First-principles data

Cd$_5$S$_3$Se$_2$ (R3m) by DFT (PBEsol) => hole eff. mass (directional harmonic avg.) 0.247 m0
LaIrGe$_3$ (I4mm), using the LaFeGe$_3$ cell parameters by DFT (LDA) => DOS within ~0.2 eV of E$_F$ 0.283 states/eV per atom
HfN (P6$_3$/mmc) by DFT (PBEsol) => formation energy from the elements -2.1 eV per atom [experiment: HfN (B1, Fm-3m): formation enthalpy = -88.2 kcal/mol, or -1.91 eV/atom (298 K)]
Ni2GeSi (P21/m), +2% uniaxial strain along [010], other dimensions held by SevenNet-0 (machine-learned potential) => strain-induced change in total energy 2.724 meV per atom, uniaxial tensile stress (negative in compression) 3.337 GPa
CdCu$_3$S$_2$Se$_2$ (P3m1) by DFT (PBEsol) => formation energy from the elements -0.2 eV per atom
In$_6$Ga$_2$Se$_5$S$_3$ (Pm), -1.6% equibiaxial strain in (001) by HSE06@PBE => calculated band gap 1.6 eV
In$_2$BN$_2$As (Imm2) by DFT (PBEsol) => calculated band gap 0.0 eV
BiSbSe$_3$ (R3m), [11$\bar{2}$0] axis strained uniaxially by -1.5% by r2SCAN+rVV10 (remark: doubtful: the gap is so narrow that the bands may be crossed or inverted) => calculated direct gap E$_g$,dir 0.135 eV
In$_3$GaAs$_4$ (R3m), +1.6% equibiaxial strain in (0001) by DFT (r2SCAN) => lattice constant a 4.312 angstrom, lattice constant c 41.29 angstrom, crystal density 5.348 g/cm3, mean NN distance 2.589 angstrom, shortest Ga nearest-neighbour distance 2.457 angstrom, maximum first-shell bond length around gallium 2.590 angstrom
CdGa$_2$O$_4$ (I$\bar{4}$), at 4 gigapascals by DFT (PBEsol) => m$_e$* 0.25 m0
SnSi$_2$ (Imm2) by DFT (PBEsol) (remark: doubtful: it includes the strain energy of another functional's geometry) => formation energy from the elements 0.1 eV per atom
Cu6AlGa (Pmm2), at 15 GPa by DFT (PBE) => calculated band gap 0.0 eV
c-Si by PW91 => G$_{VRH}$ 63.00 GPa, Hill-averaged Young's modulus 152.9 GPa, ΔE relative to the 2H diamond structure -11.69 meV per atom, ν (Hill average) 0.213, Vickers hardness H$_V$ from an empirical formula 9.513 GPa [experiment: shear modulus = 63.7 GPa (300 K, sqrt(C44(C11-C12)/2) from single-crystal constants), Young's modulus = 163 GPa, Poisson's ratio = 0.28 (diamond cubic, 300 K, (100) orientation), Knoop hardness = 1150 kgf/mm² (cubic, 298 K)]
MgAl2ZrO6 (R32), at 6 GPa by PET-OMat-S (machine-learned potential) => V/N 9 Å3/atom
rhombohedral FeF3 (R-3c) by DFT (PBEsol) (remark: not the ground state) => V/N 13 Å3/atom [experiment: volume = 12.98 Å³/atom (diffraction)]
LaLuO$_3$ (P3m1) by DFT (PBE) => calculated direct gap E$_g$,dir 4.472 eV [experiment: LaLuO3 (Pnma): optical gap = 5.6 eV (at an unstated temperature, on a single crystal)]
C7Sn (P3m1) by DFT (PBEsol) => DOS within ~0.2 eV of E$_F$ 0.138 states/eV per atom
AlB$_7$P$_8$ (Imm2), at 1.5 gigapascals by PBE+D3(BJ) => DOS within ~0.4 eV of E$_F$ 0.064 states/eV per atom
Co$_2$Si (Pnma), nonmagnetic calculation by DFT (PBE) => V/N 11 Å3/atom [experiment: Co2Si (Pnma): volume = 10.89 Å³/atom (diffraction)]
MgZn$_4$O$_5$ (P6$_3$mc) by rigid-ion Morse (force field) => V/N 12 Å3/atom
B2S3 (R-3c) by r2SCAN+rVV10 => hole eff. mass (directional harmonic avg.) 0.563 m0
SnGeS$_2$ (P4/mmm) by PET-OMat-S (machine-learned potential) => minimum optical phonon frequency ω$_{min}$ at the Γ point (imaginary modes negative) -162.3 cm^-1
Ti$_4$SiC (Imma) by rev-vdW-DF2 => calculated band gap 0.0 eV
HgTe (P3221) by GW (G0W0@PBE) => calculated band gap 0.6 eV [experiment: HgTe (zincblende, F-43m): band gap = 0.0 eV (298 K, zero-gap, direct)]
Hf$_3$ZrN$_4$ (Cmmm) by DFT (PBE) => DOS within ~0.2 eV of E$_F$ 0.326 states/eV per atom, G$_{VRH}$ 153.6 GPa, Hill-averaged Young's modulus 386.0 GPa, ν (Hill average) 0.257, longitudinal wave speed c$_L$ in a polycrystal 6.245 km/s, polycrystalline shear wave velocity 3.573 km/s
ScTaInC (P$\bar{6}$m2) by PET-OMat-S (machine-learned potential) => G$_{VRH}$ 72.86 GPa, Hill-averaged Young's modulus 180.8 GPa, elastic modulus C$_{11}$ 233.2 GPa, elastic modulus C$_{12}$ 76.28 GPa, elastic modulus C$_{13}$ 54.13 GPa, elastic modulus C$_{33}$ 215.5 GPa
As4Se3S3, sheet, +2% uniaxial strain along a shortest lattice vector by DFT (PBE) => hole eff. mass (directional harmonic avg.) 0.589 m0
GaInAsSb (P3m1) by SevenNet-0 (machine-learned potential) => V/N 30 Å3/atom
MgZnSe2 (R3m) by DFT (PBE) => m$_e$* 0.13 m0
HfZrCl$_8$ (P2), -1% equibiaxial strain in (100) by PBE+D3(BJ) => strain-induced change in total energy 0.878 meV per atom, average in-plane normal stress (+ tensile, − compressive) -0.238 GPa
CuPt-ordered GaAlAs$_2$ (R3m), +2.4% equibiaxial strain in (0001) by SevenNet-0 (machine-learned potential) => strain-induced change in total energy 10.11 meV per atom, average in-plane normal stress (+ tensile, − compressive) 2.742 GPa
Sn$_4$S$_7$Se (R3m), [11$\bar{2}$0] axis strained uniaxially by -1.2% by PET-OMat-S (machine-learned potential) => V/N 24 Å3/atom